r²SCAN predicts that monoclinic Al2O9SiTi2 (space group C2/c) has a volumetric mass density of 4.13 g/cm^3, an energy above the convex hull of competing phases of 97 meV/atom and a cohesive energy per atom of 6.49 eV per atom.
r²SCAN gives monoclinic AlCs2InSe4 (space group C2/c) (temperature: 300) a LTC in the direction of easiest heat flow at 300 K from the phonon Boltzmann equation at the r2SCAN level of 0.58 W/(m K), a mean κ_lat at 300 K with no phonon–isotope scattering (r2SCAN phonon BTE) of 0.49 W/(m K), a relative weight of four-phonon processes in the scattering of heat-conducting phonons at 300 K (r2SCAN Boltzmann transport) of 15.8 %, a phonon MFP at 50% of cumulative κ_L at 300 K from the Boltzmann transport equation with r2SCAN of 23.2 nm, a phononic thermal conductivity κ_ph parallel to the crystallographic a axis at 300 K from the BTE at the r2SCAN level of 0.58 W/(m K) and a component of the lattice thermal conductivity tensor along b at 300 K (DFT-r2SCAN, BTE) of 0.57 W/(m K).
HSE06 predicts that cubic BeCr2S4 (space group Fd-3m) has a calculated band-gap energy of 2.17 eV.
GGA-PBEsol predicts that orthorhombic B2TiV (space group Amm2) has an electrical resistivity due to phonon scattering at 300 K along the least resistive direction of 7.36 uOhm cm, a resistivity anisotropy ρ_max/ρ_min of 2.72, a ρ_ph(77 K) from Ziman's resistivity formula of 0.47 uOhm cm, a temperature coefficient of resistivity (TCR) due to electron-phonon scattering at 300 K of 0.497 % per K, a Drude transport lifetime τ_tr at T = 300 K of 19.6 fs and a DFT-PBEsol intraband plasma frequency of 4.45 eV.
r²SCAN predicts that orthorhombic CdCu2Te4Zn (space group Pmn2_1) has a cell volume per atom of 28.1 A^3/atom.
isotropic Eliashberg theory in r²SCAN gives Tb3Al (space group P63/mmc) a superconducting T_c within the isotropic approximation to Eliashberg theory of 4.6 K.
r²SCAN predicts that the (230) surface of YMg4Cu (space group Cmmm) has a work function of 3.68 eV.
r²SCAN predicts that hexagonal AlBeNO3Si (space group P6_3/m) has a volumetric mass density of 3.00 g/cm^3, an energy above the convex hull of competing phases of 55 meV/atom and a cohesive energy per atom of 6.26 eV per atom.
HSE06 predicts that SrGe8 (space group P-3m1) has a total magnetic moment per atom of 0.00 Bohr magnetons per atom.
r²SCAN gives monoclinic O3Sn5V (space group P2_1) a volumetric mass density of 5.35 g/cm^3, an energy above the convex hull of competing phases of 131 meV/atom, a cohesive energy per atom of 4.35 eV per atom and a DOS at the Fermi level of 0.02 per eV per atom.
r²SCAN predicts that rhombohedral AsO3Sc (space group R-3) has a cell volume per atom of 15.3 A^3/atom.
rev-vdW-DF2 gives rhombohedral Ge2SeTe (space group R3m) an enthalpy of formation of -0.17 eV per atom.
r²SCAN, at 300 K with vibrations predicts that orthorhombic Ge4Li4Nd3 (space group Immm) has an equilibrium volume at 300 K (r2SCAN + phonons) of 20.59 A^3/atom. In experiments on it, the volume is 19.98 Å³/atom (200 K, diffraction).
r²SCAN's bands with HSE06's correction to the gap (without spin-orbit coupling) predicts that orthorhombic N3VZn2 (space group Cmc2_1) (temperature: 300, carriers: electrons, doping: 19) has a calculated bandgap used in the calculation of 2.35 eV.
r²SCANh predicts that monoclinic Bi3LaNb2O11SrTe (space group P2_1) has a total magnetic moment per atom of 0.00 Bohr magnetons per atom.
r²SCAN gives β-magnesium molybdate an enthalpy of formation of -2.49 eV per atom. Measurements on it find a formation enthalpy of -329.9 kcal/mol, or -2.384 eV/atom (298 K).
HSE06+D3 gives cubic BAs (space group F-43m) an ε(0) of 8.9.
r²SCAN predicts that trigonal Ba3C6F5 (space group P3m1) has a volumetric mass density of 4.68 g/cm^3, an energy above the convex hull of competing phases of 47 meV/atom, a cohesive energy per atom of 6.24 eV per atom and a DOS at the Fermi level of 0.12 per eV per atom.
self-consistent phonons (a learned potential corrected by r²SCAN, on DFT's structure as the potential relaxed it when warm) gives cubic BeCa3O (space group Pm-3m) (temperature: 300) a SCPH lowest static phonon frequency of the superlattice at 300 K with an interatomic potential corrected to the r2SCAN level of -20 cm^-1, a static-limit frequency of the lowest-lying mode that doubles the unit cell, from SCPH at 300 K with a machine-learned potential corrected to the r2SCAN level of -20 cm^-1, a static frequency of the lowest Γ-point optical phonon at 300 K from SCPH with an r2SCAN-corrected potential of 131 cm^-1, a lattice anharmonicity σ for thermal plus zero-point displacements at 300 K by SCPH with an r2SCAN-corrected machine-learning force field of 0.32, a volume at 300 K from SCPH with an r2SCAN-corrected machine-learned potential of 21.95 A^3/atom and a degree of anharmonicity σ at 300 K from SCPH with a machine-learned potential corrected to r2SCAN, neglecting zero-point vibrations of 0.32.
r²SCAN gives tetragonal MoNb4PSi2 (space group I4/mcm) an enthalpy of formation of -0.70 eV per atom.
r²SCAN predicts that cubic CCaO3Sc3 (space group I4_132) has a volumetric mass density of 4.05 g/cm^3, a cohesive energy per atom of 6.49 eV per atom and a DOS at the Fermi level of 0.233 per eV per atom.
strained cells' stresses (r²SCAN) gives monoclinic SSe2 (space group C2) (temperature: 600, bands: hse06, carriers: holes, doping: 19) a longitudinal (P-wave) modulus fed into AMSET of 22 GPa.
r²SCAN gives monoclinic sodium trioxovanadate(V) (NaVO3) (space group Cc) an enthalpy of formation of -2.46 eV per atom. When NaVO3 (C2/c) is measured, the formation enthalpy is -1145.8 kJ/mol (298 K).
r²SCAN, at 300 K with vibrations predicts that diamond cubic Si (space group Fd-3m) has an equilibrium volume at 300 K (r2SCAN + phonons) of 20.28 A^3/atom. In the lab, it shows a volume of 20.02 Å³/atom (298 K, diffraction).